Calculated properties

## BN in F-43m, -1.5% uniaxial strain along [111]
DFT (PBEsol) results
calculated lowest direct bandgap: 8.666 eV
experimental value: BN (hexagonal (layered), P63/mmc): smallest direct gap = 6.42 eV (film, 300 K, photocurrent excitation spectroscopy)

## SbNbO4 in P21/c, started as P-1
r2SCAN meta-GGA results
calculated lowest direct bandgap: 2.565 eV
experimental value: SbNbO4 (Pna21): band gap = 3.1 eV (powder)